{"compound": "ThCr2Si2-type BaPd2As2", "space_group": "I4/mmm", "system": "+3.6% biaxial strain in the (001) plane, other dimensions held", "method": "PBE", "mean density of states in a window of roughly ±0.2 eV centred on E_F [states/eV per atom]": 0.458}
{"compound": "MgAl2S4", "space_group": "Fd-3m", "system": "+1% biaxial strain in the (001) plane, other dimensions held", "method": "PBE", "elastic strain energy [meV per atom]": 1.982, "average in-plane stress (tensile positive) [GPa]": 1.608}
{"compound": "Fe3TeO6", "space_group": "R3", "method": "PBE", "calculated density [g/cm3]": 5.720, "average nearest-neighbor distance ⟨d_NN⟩ [Å]": 2.008, "unit-cell parameter a [Å]": 5.294, "unit cell dimension c [Å]": 14.03, "average of the 6 shortest interatomic distances from the Fe site [Å]": 2.091}
{"compound": "TiTaRu2", "space_group": "P4/mmm", "system": "-0.5% biaxial strain in the (001) plane", "method": "PBEsol", "mean magnitude of the group velocity on the Fermi surface [10⁵ m/s]": 3.475, "elastic strain energy [meV per atom]": 0.707, "average in-plane stress (tensile positive) [GPa]": -1.613}
{"compound": "Ce3HfO8", "space_group": "P4/mmm", "method": "PBE", "calculated density [g/cm3]": 7.811, "average nearest-neighbor distance ⟨d_NN⟩ [Å]": 2.308, "unit-cell parameter a [Å]": 3.786, "unit cell dimension c [Å]": 10.78, "average of the 8 shortest interatomic distances from the Hf site [Å]": 2.259}
{"compound": "AlAs", "system": "-3% uniaxial strain along [111]", "method": "GW (G0W0@PBE)", "calculated band gap E_g [eV]": 1.84, "lab value": "unstrained AlAs (F-43m): band gap = 2.16 eV (approximate)"}
{"compound": "Al5GaP6", "space_group": "P31m", "system": "-1.6% biaxial strain in the (0001) plane", "method": "r²SCAN+D3(BJ)-ATM", "volume [A^3/atom]": 19.8}
{"compound": "SnSiS4", "space_group": "P3m1", "method": "r²SCAN+D3(BJ)", "remark": "doubtful", "orientationally averaged effective hole mass (harmonic average) [m0]": 0.804}
{"compound": "LaYGa2O6", "space_group": "R32", "method": "PBEsol", "calculated density [g/cm3]": 6.783, "average nearest-neighbor distance ⟨d_NN⟩ [Å]": 2.035, "unit-cell parameter a [Å]": 5.478, "unit cell dimension c [Å]": 13.09, "average of the 6 shortest interatomic distances from the Ga site [Å]": 1.973}
{"compound": "RuFe", "space_group": "Pm-3m", "method": "vdW-DF2", "remark": "doubtful: it includes the strain energy of another functional's geometry", "formation energy [eV per atom]": 0.18}
{"compound": "MgZnO2", "space_group": "C2/m", "method": "r²SCAN", "average electron effective mass [m0]": 0.29}
{"compound": "Pd2Ir2GeSi3", "space_group": "Pm", "method": "PBE", "calculated density [g/cm3]": 10.26, "average nearest-neighbor distance ⟨d_NN⟩ [Å]": 2.441, "unit-cell parameter a [Å]": 5.519, "cell parameter along the b axis [Å]": 3.582, "unit cell dimension c [Å]": 6.178, "angle β between the conventional lattice vectors a and c [°]": 90.65}
{"compound": "KLiH2O2", "space_group": "Pm", "system": "-3% biaxial strain in the (100) plane", "method": "PBE", "elastic strain energy [meV per atom]": 3.739, "average in-plane stress (tensile positive) [GPa]": -1.323}
{"compound": "Cu6AlGa", "space_group": "Pmm2", "method": "PET-OMAD-S (machine-learned potential)", "volume [A^3/atom]": 12.0}
{"compound": "W4Mo", "space_group": "C2/m", "system": "+0.8% biaxial strain in the (100) plane", "method": "PBEsol", "unit-cell parameter a [Å]": 12.90, "cell parameter along the b axis [Å]": 4.485, "unit cell dimension c [Å]": 2.758, "calculated density [g/cm3]": 17.47, "average nearest-neighbor distance ⟨d_NN⟩ [Å]": 2.711, "shortest Mo–neighbor distance in the first coordination shell [Å]": 2.711}
{"compound": "Ge2ZrHfO6", "space_group": "P4/mmm", "method": "PBEsol", "remark": "doubtful", "average electron effective mass [m0]": 0.27}
{"compound": "WMoS4", "space_group": "P-6m2", "system": "+2.4% uniaxial strain along [0001]", "method": "optB88-vdW", "volume [A^3/atom]": 18.9}
{"compound": "delta-WN", "system": "+3.6% uniaxial strain along [1-100]", "method": "PET-MAD-S 1.6 (machine-learned potential)", "remark": "without LO-TO splitting", "highest Γ-point phonon frequency [cm⁻¹]": 446}
{"compound": "In4Al2Sb2PN3", "space_group": "Pm", "method": "LDA", "remark": "doubtful: it includes the strain energy of another functional's geometry", "formation energy [eV per atom]": -0.31}
{"compound": "2H-SiC", "space_group": "P63mc", "method": "HSE06@PBE", "calculated direct gap E_g,dir [eV]": 5.076, "lab value": "SiC (3C, F-43m): smallest direct gap = 6.0 eV (298 K)"}
{"compound": "SrCeO3", "space_group": "P3m1", "system": "+2.4% biaxial strain in the (0001) plane", "method": "PBE", "remark": "without LO-TO splitting", "highest Γ-point phonon frequency [cm⁻¹]": 496}
{"compound": "Li3MnGe4", "space_group": "P-1", "method": "PBE", "magnetization M [Bohr magnetons per atom]": 0.00}
{"compound": "Cu2CoSnS4", "space_group": "Fmm2", "system": "+1% uniaxial strain along [001]", "method": "PBE+U", "maximum local spin moment [μB]": 2.399}
{"compound": "zircon-type LuPO4", "space_group": "I41/amd", "method": "PBEsol", "volume [A^3/atom]": 11.5, "lab value": "volume = 11.40 Å³/atom (diffraction)"}